DFT results

HSE06 hybrid DFT predicts that silver orthovanadate (Ag₃VO₄) (space group I4̄2m) has a computed band gap of 1.99 eV. RPBE predicts that B₂BaC₂(001) (space group P4/mbm) (slab: large) has a hydrogen adsorption energy calculated with the RPBE functional of -0.21 eV. Measurements on Bi12GeO20 (I23) find a volume of 15.82 Å³/atom (diffraction). r2SCAN meta-GGA gives sillenite-type Bi₁₂GeO₂₀ an atomic volume of 16.0 Å³/atom. Experiment gives SiC (F-43m) a bulk modulus of 227 GPa (3C, Raman), a shear modulus of 191 GPa (β) and a Young's modulus of 440 GPa (polycrystal, CVD, over 99.99% dense). HSE06 hybrid DFT gives β-silicon carbide a HSE06 bulk modulus of 233 GPa, a shear modulus calculated with the HSE06 hybrid functional of 202 GPa and a Young's modulus E from the HSE06 hybrid functional of 470 GPa.